{"compound": "Ca4S3", "space_group": "R-3m, #166", "method": "PET-OMat-S (machine-learned potential)", "bulk modulus [GPa]": 41}
{"compound": "MgTaRuCu", "space_group": "F-43m, #216", "method": "RPA@r²SCAN", "energy of formation [eV/atom]": -0.04}
{"compound": "Pb2WTiO6", "space_group": "C2/m, #12", "method": "hybrid DFT (HSE06)", "density of states within about 0.2 eV of the Fermi level [states/eV per atom]": 0.328, "shear modulus (Hill average) [GPa]": 32.90, "Young's modulus (Hill average) [GPa]": 93.56, "Poisson's ratio (Hill average)": 0.422, "longitudinal speed of sound in a polycrystal [km/s]": 4.958, "transverse speed of sound in a polycrystal [km/s]": 1.823}
{"compound": "Zr3TiSe8", "space_group": "Cmmm, #65", "system": "+3% uniaxial deformation along [010]", "method": "DFT (r2SCAN)", "energy relative to the unstrained cell [meV/atom]": 8.683, "uniaxial stress, positive in tension [GPa]": 3.560}
{"compound": "TiMo5", "space_group": "Cmmm, #65", "system": "in the unit cell of HfMo5", "method": "DFT (r2SCAN)", "mean distance to the nearest neighbour [Å]": 2.746, "mean distance from the Ti site to its 8 nearest neighbours [Å]": 2.785}
{"compound": "La2Te2HF", "space_group": "P-6m2, #187", "method": "hybrid DFT (HSE06)", "volume [Å³/atom]": 23.4}
{"compound": "MgMn2B2", "space_group": "I4/mmm, #139", "method": "DFT (r2SCAN)", "remark": "doubtful: it relaxed to a cell whose proportions differ from the given one's by over 8%", "net moment [μB/atom]": 0.84}
{"compound": "In5BN5As", "space_group": "Cm, #8", "method": "SevenNet-0 (machine-learned potential)", "shear modulus (Hill average) [GPa]": 19.32, "Young's modulus (Hill average) [GPa]": 53.74, "Poisson's ratio (Hill average)": 0.391, "longitudinal speed of sound in a polycrystal [km/s]": 4.255, "transverse speed of sound in a polycrystal [km/s]": 1.803, "elastic Debye temperature [K]": 236.0}
{"compound": "MgMnAu2", "space_group": "Fm-3m, #225", "method": "SevenNet-l3i5 (machine-learned potential)", "bulk modulus [GPa]": 107}
{"compound": "TiZr2S5Se", "space_group": "Cm, #8", "system": "(001) biaxial strain, ε = -1.5%", "method": "PBE0", "onset of strong absorption (10 per μm) [eV]": 2.512, "reflectance at 589 nm [%]": 31.23, "refractive index at 589 nm": 3.533, "extinction coefficient at 589 nm": 0.045, "refractive index at 193 nm": 2.437, "extinction coefficient at 193 nm": 1.536}
{"compound": "r-BN", "system": "at p = 1.5 GPa", "method": "rVV10", "volume [Å³/atom]": 8.8, "expt.": "BN (F-43m) at ambient pressure: volume 5.91 Å³/atom (diffraction)"}
{"compound": "BaTa2Sb2O11", "space_group": "Cm, #8", "system": "in the unit cell of SrTa2Sb2O11", "method": "DFT-PBEsol", "mean electron mass [m_e]": 0.51}